Computed values

When Zr<sub>6</sub>AuZn [Pm-3] is calculated with r2SCAN, the volume per atom is 20.8 Å³/atom.
We ran SG4 on Ag<sub>8</sub>In<sub>3</sub>Au [R3m] and found that its volume per atom is 19.0 Å³/atom.
When Pb<sub>2</sub>Hg<sub>2</sub>SSe<sub>3</sub> [Cm] is calculated with SCAN+rVV10 (remark: doubtful: it relaxed to a cell whose proportions differ from the given one's by over 8%), the volume per atom is 26.8 Å³/atom.
When LaLu<sub>2</sub>TaO<sub>7</sub> [Cmcm] is calculated with r2SCAN, the volume per atom is 13.4 Å³/atom.
As measured, LaAu2Si2 (I4/mmm) has a volume of 19.15 Å³/atom (diffraction). When LaAu<sub>2</sub>Si<sub>2</sub> [P4/nmm] is calculated with PBEsol, the volume per atom is 19.2 Å³/atom.
As measured, URh2Si2 (I4/mmm) has a volume of 16.10 Å³/atom (diffraction). We ran SevenNet-l3i5 (machine-learned potential) on URh2Si2 [Fmmm] and found that its volume per atom is 16.3 Å³/atom.
When CoCu<sub>5</sub>Ni<sub>2</sub> [I4/mmm] is calculated with PBEsol, the volume per atom is 10.9 Å³/atom.
When Sn5S6 [C2/m] is calculated with PBEsol, the volume per atom is 23.9 Å³/atom.
When Ti<sub>8</sub>SiC<sub>3</sub> [R-3m] (biaxially strained by -1.2% in the (10-10) plane) is calculated with PBEsol, the volume per atom is 14.2 Å³/atom.
When Ti<sub>2</sub>Si<sub>2</sub>O<sub>7</sub> [C2/m] (+2.25% [010] uniaxial strain) is calculated with MACE-MPA-0 (machine-learned potential), the volume per atom is 11.3 Å³/atom.
Experiment gives unstrained Gd2O2S (P-3m1) a volume of 17.12 Å³/atom (diffraction). We ran PBEsol on hexagonal gadolinium oxysulfide [P-3m1] (biaxially strained by +0.75% in the (11-20) plane) and found that its volume per atom is 16.8 Å³/atom.
Experiment gives SrP (P-62m) a volume of 28.14 Å³/atom (diffraction). When SrP [Fm-3m] is calculated with PET-OMAD-S (machine-learned potential), the volume per atom is 28.9 Å³/atom.
In experiments on unstrained Np (Pnma), the volume is 19.22 Å³/atom (diffraction). We ran PBEsol on neptunium (Np) [P4/nmm] (biaxially strained by +3% in the (001) plane) and found that its volume per atom is 18.1 Å³/atom.
When BaVAsO6 [P312] is calculated with HSE06, the volume per atom is 13.7 Å³/atom.
When Ti2InGe [P4/mmm] is calculated with PET-OMAD-S (machine-learned potential), the volume per atom is 16.8 Å³/atom.
When GaB4NP4 [R3m] is calculated with r2SCAN, the volume per atom is 12.0 Å³/atom.
We ran r2SCAN on Cu<sub>2</sub>CoCl<sub>4</sub> [I-42m] and found that its volume per atom is 21.2 Å³/atom.
We ran PBEsol on BaBiSe<sub>2</sub>F [P4/nmm] (+1% [110] uniaxial strain) and found that its volume per atom is 26.7 Å³/atom.
We ran PBEsol on BaAg2P2 [I4/mmm] and found that its volume per atom is 20.3 Å³/atom.
When Pd6AuCu [P4/mmm] is calculated with HSE06, the volume per atom is 14.9 Å³/atom.
When Ag<sub>8</sub>CuSn<sub>3</sub> [P3m1] (at a pressure of 0.5 GPa) is calculated with HSE06+D3(BJ), the volume per atom is 18.2 Å³/atom.
When C4H9NO4Se [Pc] (+1.6% biaxial strain in the (001) plane) is calculated with rVV10, the volume per atom is 10.0 Å³/atom.
We ran r2SCAN on Pb<sub>4</sub>Zr<sub>3</sub>O<sub>10</sub> [I4/mmm] and found that its volume per atom is 14.9 Å³/atom.
We ran PBEsol on Sr2NiF6 [Cmce] and found that its volume per atom is 14.7 Å³/atom.